Compound & Space group & Case & Functional & Remark & Result & observed \\
\hline
BaCa2Zn2MgCd & R3m & - & DFT (PBEsol) & - & elastic stiffness constant C33 21.79 GPa; elastic stiffness constant C44 11.78 GPa; νH 0.310; longitudinal acoustic velocity (polycrystalline average) 3.167 km/s; isotropic aggregate VS 1.663 km/s; Debye temperature from elastic wave velocities 179.4 K & - \\
SiSe2 & P-3m1 & +1.5% biaxial strain in the (0001) plane & rVV10 & - & calculated smallest direct gap 0.969 eV & - \\
SrRhGaO6 & P312 & - & DFT (PBEsol) & - & volume 13 Å³ per atom & - \\
chalcopyrite MgSiAs2 & I-42d & - & SCAN & - & median optical transition energy E_med 4.532 eV & - \\
C6H6IAs & P21/m & - & SCAN & - & calculated smallest direct gap 2.853 eV & - \\
NiCo2Ge2 & Pmma & - & PET-OMat-S (machine-learned potential) & - & volume 13 Å³ per atom & - \\
PuGa3 & Pm-3m & - & DFT (LDA) & - & magnetic moment per atom 0.0 Bohr magnetons per atom & - \\
Sn2CrTe2F2 & P-4m2 & +4.5% biaxial strain in the (001) plane, other dimensions held & DFT (r2SCAN) & not the ground state & magnetic moment per atom 0.0 Bohr magnetons per atom & - \\
MgAl2Se4 & Aem2 & - & hybrid DFT (HSE06) & - & calculated band gap 3.2 eV & - \\
PbSe & Pm-3m & at 6 GPa & DFT (LDA) & - & volume 23 Å³ per atom & PbSe (Fm-3m) at ambient pressure: volume 28.71 Å³/atom (diffraction) \\
Ta3NbRu3Co & Amm2 & - & vdW-DF-cx & doubtful: it includes the strain energy of another functional's geometry & formation energy per atom -0.2 eV atom⁻¹ & - \\
Co2Ga2Se5 & P-3m1 & - & optB88-vdW & - & DOS spin polarization near EF 46.65 %; maximum local spin moment 1.041 μ_B & - \\
CaSnS2 & P4/nmm & started as P21/m & DFT (PBEsol) & - & calculated smallest direct gap 0.436 eV & - \\
C4MnNTe5 & C2/c & - & LDA+U & - & calculated band gap 0.0 eV & - \\
GeSnO2Br2 & P4mm & - & r²SCAN+rVV10 & - & average DOS within approximately ±0.2 eV of the Fermi level 0.491 states/eV per atom & - \\
RuCo2AgCu4 & R-3m & - & DFT (r2SCAN) & - & crystallographic density Dx 9.629 g/cm3; average distance from each atom to its closest neighbor 2.486 Å; lattice constant a 4.127 Å; lattice parameter c 20.38 Å; average of the 14 shortest interatomic distances from the Co site 2.704 Å & - \\